K2AgVSe4 in Fddd, Cl substituting for Se, 1 in 16
functional: HSE06 hybrid DFT
calculated widest gap near the Fermi level: 1.904 eV
calculated gap between filled and empty levels: 1.904 eV
net spin moment of the cell: 1 μB
largest spin moment on one atom: 1.077 μB

Zn2PN3 in Cmc21, Sn substituting for P, 1 in 6
functional: HSE06 hybrid DFT
remark: doubtful: a missing or small moment may come from starting with too little spin, or none
calculated widest gap near the Fermi level: 3.522 eV
calculated gap between filled and empty levels: 0.000 eV
expt.: Zn2PN3 (Cmc21): optical gap 3.7 eV (at an unstated temperature, by diffuse reflectance spectroscopy, on a powder)

Sc3In3AlN7 in R3m, neutral Sc-on-In antisite (site 2 of 3), 42-atom cell
functional: DSH
calculated widest gap near the Fermi level: 2.612 eV
calculated gap between filled and empty levels: 2.612 eV

CuInAl4O8 in F-43m, neutral O vacancy (next to 3 Al and 1 Cu), 28-atom cell
functional: SOGGA11-X
calculated widest gap near the Fermi level: 4.208 eV
calculated gap between filled and empty levels: 4.208 eV